ThTaN3 (Pmn21) by GGA-PBEsol → shear modulus G 123 GPa, tensile modulus 316 GPa
PaNi<sub>5</sub> (F-43m, cubic) by r²SCAN → max. atomic moment 0.29 μB, volume magnetization μ<sub>0M</sub> 0.13 T, absolute spin polarisation at the Fermi level 71 %
PdSbO<sub>4</sub> (P2<sub>1</sub>/c, monoclinic), (1 1 -1) surface by the study of adsorption in BEEF-vdW (on RPBE's structures) → BEEF-vdW ensemble spread in ΔE<sub>ads</sub>(OH) 0.16 eV, BEEF-vdW ensemble spread in ΔE<sub>ads</sub>(OOH) 0.33 eV, BEEF-vdW error estimate for the adsorption energy of OH relative to that of OOH 0.19 eV
CdSe<sub>2</sub>O<sub>5</sub> (P2<sub>1</sub>/c, monoclinic) by HSE06 → calculated bandgap 4.82 eV
PtS (platinum(II) sulfide) (P4<sub>2</sub>/mmc, tetragonal) by r²SCAN+rVV10 → theoretical density 10.22 g/cm^3, atomisation energy per atom 5.12 eV per atom; vs experiment: density = 10.25 g/cm³, cohesive energy = 4.83 eV per atom
CoNiBeSi (P4mm, tetragonal) by r²SCAN → max. atomic moment 0.71 μB, volume magnetization μ<sub>0M</sub> 0.21 T, absolute spin polarisation at the Fermi level 28 %, lowest energy among non-FM spin configurations, referenced to FM 21 meV per magnetic atom
MgV<sub>2</sub>O<sub>6</sub> (magnesium metavanadate) (C2/m, monoclinic) by HSE06 → formation energy from the elements -2.53 eV per atom; vs experiment: formation enthalpy = -526.19 kcal/mol (298 K)
Zr<sub>7</sub>Nb<sub>2</sub>N<sub>9</sub> (Fm-3m, cubic) by r²SCAN → N(E<sub>F</sub>) 0.371 per eV per atom
Ta3WNi2N (Fd-3m) by GGA-PBEsol → calculated bandgap 0.00 eV
ordered In<sub>0.25</sub>Al<sub>0.75</sub>N (Cm, monoclinic) by the study of doping limits (r²SCAN, against HSE06's band edges) → E<sub>CBM</sub> − E<sub>pin</sub> for n-type doping -0.28 eV, p-type pinning level E<sub>pin</sub> − E<sub>VBM</sub> 0.36 eV, max(n-type doping limit below CBM, p-type doping limit above VBM) 0.36 eV
BaSc<sub>2</sub>OTe<sub>2</sub> (P4/mmm, tetragonal) by r²SCAN → theoretical density 5.45 g/cm^3, energy relative to competing phases 141 meV/atom, atomisation energy per atom 5.00 eV per atom, N(E<sub>F</sub>) 0.48 per eV per atom
BaRuIrB2 (C2/c) by r²SCAN → theoretical density 9.37 g/cm^3, energy relative to competing phases 66 meV/atom, atomisation energy per atom 6.01 eV per atom, N(E<sub>F</sub>) 0.35 per eV per atom
In<sub>4</sub>S<sub>3</sub>Cl<sub>3</sub> (P-31m, trigonal) by r²SCAN+rVV10 → formation energy from the elements -0.99 eV per atom
ordered Ga<sub>0.5</sub>Al<sub>0.5</sub>As (Pna2<sub>1</sub>, orthorhombic) by r²SCAN → total magnetic moment per atom 0.00 μB per atom
orthorhombic sodium tantalate (Pnma, orthorhombic) by r²SCAN → formation energy from the elements -2.91 eV per atom; vs experiment: formation enthalpy = -1378 kJ/mol, or -2.856 eV/atom (orthorhombic perovskite, powder, 298 K, oxide melt solution calorimetry with thermochemical cycle)
Y2Co2O7 (Fd-3m) by r²SCAN → volume 10.7 Å^3/atom
LiMg<sub>2</sub>Zn<sub>3</sub>Be<sub>3</sub>ScSe<sub>10</sub> (Pm, monoclinic) by r²SCAN → volume 21.1 Å^3/atom
Li10BaLa4Al4SiO20 (I-42m) by HSE06 → volume 11.4 Å^3/atom
Ru2AlSi (Fm-3m), (331) surface by r²SCAN → workfunction 4.57 eV
KNbO<sub>2</sub> (P6<sub>3</sub>/mmc, hexagonal) by r²SCAN → K<sub>0</sub> 154 GPa
defect chalcopyrite zinc aluminum telluride by r²SCAN+rVV10 → shear modulus G 23 GPa, tensile modulus 56 GPa
Cd<sub>2</sub>SbBr<sub>2</sub> (P2<sub>1</sub>/c, monoclinic) by a fit to the RPA's screening (on r²SCAN's bands) → inverse screening length 1.14 Å⁻¹
CaMnO<sub>2</sub> (R-3m, rhombohedral) by r²SCAN → shear modulus G 61 GPa, tensile modulus 159 GPa
Pt3In2 (Pnma) by r²SCAN → theoretical density 14.67 g/cm^3, energy relative to competing phases 38 meV/atom, atomisation energy per atom 4.91 eV per atom, N(E<sub>F</sub>) 0.31 per eV per atom